Q: What does HSE06 hybrid DFT give for FeV2TeO5 (Cm)?
A: The largest spin moment on one atom is 2.401 μB.

In experiments on Sr2La2NiW2O12 (R-3) at ambient pressure, the ordered moment is 1.84 μB (for Ni, 1.7 K, neutron powder diffraction).
Task: estimate the r2SCAN meta-GGA result for Sr2La2NiW2O12 (R-3m) (at 10 gigapascals).
Answer: largest spin moment on one atom 1.627 μB

Q: What does r2SCAN meta-GGA give for Sr2CrNbO6 (C2/m) (spins alternating (110) planes)?
A: The largest spin moment on one atom is 2.709 μB.

Task: estimate the PBEsol+U result for BaMnOsO6 (P312) ((0001) biaxial strain, ε = -3%).
Answer: largest spin moment on one atom 2.982 μB

Q: What does HISS give for SrCo2NiF8 (P2/m) (remark: not the ground state)?
A: The largest spin moment on one atom is 2.732 μB.

Task: estimate the PBEsol+SOC result for NaGdSe2 (R-3m).
Answer: largest spin moment on one atom 6.731 μB and largest orbital moment on one atom, in size 0.044 μB

Q: What does DFT-LDA give for NiGe2F6 (C2/m)?
A: The largest spin moment on one atom is 1.662 μB.

Q: What does r²SCAN+D3(BJ) give for C14H8Fe2N6O4S4 (P-1) (at 6 GPa)?
A: The largest spin moment on one atom is 1.872 μB.

Task: estimate the PBEsol+SOC result for Pr2ZnSi (P4/mmm).
Answer: largest spin moment on one atom 1.915 μB and largest orbital moment on one atom, in size 1.506 μB

Q: What does HSE03 give for CmSe2 (Fm-3m)?
A: The largest spin moment on one atom is 6.702 μB.

Task: estimate the r2SCAN meta-GGA result for CuMnCl3I (P1).
Answer: largest spin moment on one atom 3.970 μB

Measurements on MgV2O4 (tetragonally distorted spinel, I-4m2) find an ordered moment of 0.47 μB (for V, neutron diffraction).
Task: estimate the HSE06 hybrid DFT result for MgV2O4 (Cmcm) (alternating spin-up and spin-down (010) planes).
Answer: largest spin moment on one atom 1.594 μB

Q: What does HISS give for CsRbCdNiF6 (F-43m) (spins alternating (111) planes)?
A: The largest spin moment on one atom is 1.822 μB.

In experiments on unstrained NiMoO4 (C2/m), the ordered moment is 1.62 μB (for Ni, 1.5 K, neutron powder diffraction).
Q: What does r2SCAN meta-GGA give for α-NiMoO4 (C2/m) (+0.8% biaxial strain in the (001) plane)?
A: The largest spin moment on one atom is 1.664 μB, the energy relative to the unstrained cell is 0.987 meV/atom and the mean in-plane stress, positive in tension is 1.625 GPa.

Task: estimate the HSE06 hybrid DFT result for PbGd2NiO5 (Immm).
Answer: largest spin moment on one atom 6.849 μB

Task: estimate the DFT (PBEsol) result for K2Li2MoO4 (C2/m).
Answer: largest spin moment on one atom 1.190 μB

Task: estimate the r2SCAN meta-GGA result for CsNiRhCl6 (P-31m) (+4.5% shear strain between [11-20] and [1-100]).
Answer: largest spin moment on one atom 1.422 μB

Task: estimate the DFT-LDA result for RbCuMnTe2 (I-4m2) (+1.2% uniaxial strain parallel to [001]).
Answer: largest spin moment on one atom 4.008 μB

Task: estimate the r2SCAN meta-GGA result for HoAs2O4Cl (P4/mmm).
Answer: largest spin moment on one atom 3.883 μB

Q: What does DFT (PBEsol) give for BaSrLuFeO6 (F-43m)?
A: The largest spin moment on one atom is 2.272 μB.

Task: estimate the HSE06+D3 result for beta-oxygen (R-3m).
Answer: largest spin moment on one atom 0.831 μB

Q: What does HSE06 hybrid DFT give for C18H19F2FeN6O3S2 (Cc)?
A: The largest spin moment on one atom is 4.010 μB.

Q: What does r2SCAN meta-GGA give for Ba3IrO6 (C2/m)?
A: The largest spin moment on one atom is 1.652 μB.

Task: estimate the DFT-LDA result for Hf2FeIr2NiAl2 (P-4m2) (remark: doubtful).
Answer: largest spin moment on one atom 0.000 μB